First-principles data

| Formula | Space group | System | measured | Method | Remark | Theoretical band gap [eV] |
|---|---|---|---|---|---|---|
| Ru2AsSi | Fm-3m | - | - | RPBE | - | 0.00 |
| hexagonal GeSb4Te7 | P-3m1 | +2% biaxial strain in the (0001) plane | GeSb4Te7 (amorphous): optical gap 0.5 eV (film, optical transmission) | PBE0@PBE | doubtful: the step to a band edge, which was taken from another method's bands, may not hold here | 0.63 |
| Ni8PtMn3 | P4/mmm, No. 123 | (001) in-plane biaxial strain of +3.6% | - | PBE | - | 0.00 |
| cotunnite-type strontium hydride | - | -3.6% equibiaxial strain in (001), other strain components zero | - | TPSS | - | 3.39 |
| zinc-blende indium(III) arsenide | F-43m, No. 216 | +2.25% equibiaxial strain in (110), other strain components zero | unstrained InAs (F-43m): band gap 0.36 eV | r2SCAN | - | 0.00 |
| ZrHfPb2O6 | P4mm, No. 99 | (110) in-plane biaxial strain of -1.6% | - | LAK | - | 2.82 |
| ZnCdGeSiO6 | R3 | +2% uniaxial strain along [0001] | - | PBEsol | - | 2.33 |
| GeCr2SiS6 | R3, No. 146 | - | - | HSE06 | not the ground state | 1.80 |
| AlInO3 | P63/mmc | - | - | HSEsol | - | 3.67 |
| Li2PbO2 | C2/c | - | - | SCAN | - | 2.62 |
| YSc5N6 | C2/m, No. 12 | uniaxial strain ε = +3% along [100] | - | PBEsol | - | 0.00 |
| AlCrNbC | P-6m2, No. 187 | (11-20) in-plane biaxial strain of +0.8% | - | MS2 | - | 0.00 |
| Zn2TeSe | P-4m2 | -0.5% biaxial strain in the (100) plane | unstrained ZnSe0.5Te0.5 (alloy, F-43m): band gap 2.3 eV | HSE06@PBE | - | 1.70 |
| IrNiCuAl3 | Cmcm | on the lattice of CoNiCuAl3 | - | r2SCAN | - | 0.00 |
| BiZn | Pbca, No. 61 | +4.5% equibiaxial strain in (001), other strain components zero | - | LDA | - | 0.00 |
| Cd2Sn2Se3Te | P4/mmm, No. 123 | using the Sn2Ge2Se3Te cell parameters | - | LDA | - | 0.00 |
| Ru2MoNb | P4/mmm, No. 123 | - | - | PBE | - | 0.00 |
| bismuth iodide | - | ultrathin sheet | - | PBE+D3 | - | 2.57 |
| Sn4Co3Au | C2/m, No. 12 | - | - | PBE | - | 0.00 |
| Mg5CdTe6 | C2, No. 5 | - | - | GLLB-SC | - | 1.34 |
| GeSi4C | P3m1, No. 156 | +2% equibiaxial strain in (0001), other strain components zero | - | LDA | - | 0.00 |
| Sn2ZnMg3O8 | R-3m, No. 166 | uniaxial strain ε = +1.6% along [0001] | - | PBE0@PBE | - | 3.85 |
| anatase-type stannic oxide | I4_1/amd, No. 141 | - | SnO2 (P42/mnm): band gap 3.54 eV | LDA (VWN) | - | 1.43 |
| Bi2TeSe | P3m1, No. 156 | uniaxial strain ε = +0.5% along [11-20] | - | r2SCAN0 | doubtful: the step to a band edge, which was taken from another method's bands, may not hold here | 0.78 |